Computed values

Crystal & Symmetry & System & measured & Theory & Remark & E$_{f}$ [eV/atom] \\
\hline
lanthanum yttriate & P$\bar{3}$m1 & - & - & MACE-MPA-0 (machine-learned potential) & - & -3.60 \\
ordered Mg$_{0.75}$Zn$_{0.25}$Te$_{0.875}$Se$_{0.125}$ & Imm2 & - & - & PET-OMAD-S (machine-learned potential) & - & -0.69 \\
TaMo2WCN3 & P3m1, No. 156 & - & - & DFT-r2SCAN & - & -0.52 \\
molybdenum monoboride & I4$_{1}$/amd & - & formation enthalpy = -103.9 kJ/mol (powder, 298 K) & DFT-PBE & doubtful: it includes the strain energy of another functional's geometry & -0.54 \\
CrFeN$_{2}$ & P3m1 & - & - & MS2 & doubtful: it includes the strain energy of another functional's geometry & -0.16 \\
ordered In$_{0.8}$Ga$_{0.2}$Sb$_{0.4}$As$_{0.6}$ & Cm & - & - & rSCAN & doubtful: it includes the strain energy of another functional's geometry & -0.31 \\
WMo$_{2}$Si$_{6}$ & C222 & - & - & DFT-PBE & - & -0.40 \\
niobium(IV) carbide & P6$_{3}$/mmc & - & NbC (NaCl type, Fm-3m): formation enthalpy = -33.6 kcal/mol (298 K) & DFT-PBE & doubtful: it includes the strain energy of another functional's geometry & -0.51 \\
GaAl2Sb2As & Imm2 & - & - & DFT-r2SCAN & - & -0.32 \\
ScGe2SbSe5 & P3m1 & sheet, 1 layer & - & DFT (LDA) & doubtful: it includes the strain energy of another functional's geometry & -0.59 \\
WSnTe$_{4}$ & Imma & - & - & DFT (LDA) & doubtful: it includes the strain energy of another functional's geometry & 0.04 \\
L10 NiPt & P4/mmm & - & Pt0.5Ni0.5 (alloy, Fm-3m): formation enthalpy = -9.264 kJ/mol (298 K, solid solution, from solid Pt and Ni) & DFT (LDA) & doubtful: it includes the strain energy of another functional's geometry & -0.03 \\
ordered Na$_{0.75}$Li$_{1.25}$Se & P$\bar{4}$3m & - & - & MACE-MPA-0 (machine-learned potential) & - & -1.15 \\
demicheleite-(I) (bismuth sulfide iodide) & - & - & formation enthalpy = -0.4187 eV/atom (powder, 298 K, EMF with an ionic-liquid electrolyte) & DFT (LDA) & - & -0.61 \\
L12 PdAu$_{3}$ & - & - & PdAu3 (alloy, Fm-3m): formation enthalpy = -32 kJ/mol, or -0.082 eV/atom (298 K, direct reaction calorimetry) & DFT-PBE & doubtful: it includes the strain energy of another functional's geometry & -0.02 \\
HfSn3S6Se2 & - & sheet & - & MACE-MPA-0 (machine-learned potential) & - & -0.63 \\
SrCaVTaO$_{6}$ & Pmmm & - & - & DFT (LDA) & doubtful: it includes the strain energy of another functional's geometry & -3.30 \\
monoclinic cobalt monogermanide & - & - & - & SevenNet-0 (machine-learned potential) & - & -0.27 \\
In$_{5}$GaAs$_{5}$P & Pm & - & - & WC & doubtful: it includes the strain energy of another functional's geometry & -0.21 \\
Ca$_{2}$Cd$_{2}$SbAsI$_{2}$ & Fmm2 & - & - & WC & - & -0.68 \\
ordered Mg$_{0.5}$Zn$_{0.5}$O & Pmc2$_{1}$ & - & - & DFT-PBE & - & -2.06 \\
ThCr2Si2-type BaRu$_{2}$As$_{2}$ & - & - & - & PET-MAD-S 1.6 (machine-learned potential) & - & -0.82 \\
HfSnS$_{4}$ & P2/m & - & - & LAK & doubtful: it includes the strain energy of another functional's geometry & -1.12 \\
ordered Ba$_{4}$Hf$_{0.5}$Zr$_{0.5}$O$_{6}$ & R$\bar{3}$ & - & - & DFT-PBEsol & - & -2.94 \\
YSc$_{2}$N$_{3}$ & P$\bar{3}$m1 & - & - & SevenNet-0 (machine-learned potential) & - & -1.85 \\
KLiTa2O6 & C2 & - & - & SevenNet-l3i5 (machine-learned potential) & - & -2.64 \\
ordered W$_{0.5}$Mo$_{0.5}$O$_{3}$ & Pc & - & - & DFT-PBE & - & -2.05 \\
Ga6AlInO12 & P1 & - & - & DFT-PBEsol & - & -1.99 \\
TiBr3 & P-1 & sheet, 1 layer & - & PBE+D3(BJ) & - & -1.38 \\
BaSeS & Cc & - & - & DFT (LDA) & - & -1.47 \\
Ga$_{6}$Te$_{2}$Se$_{3}$S & - & isolated sheet & - & rSCAN & doubtful: it includes the strain energy of another functional's geometry & -0.60 \\
NbMoAs$_{2}$ & Imm2 & - & - & DFT-PBE & doubtful: it includes the strain energy of another functional's geometry & -0.41 \\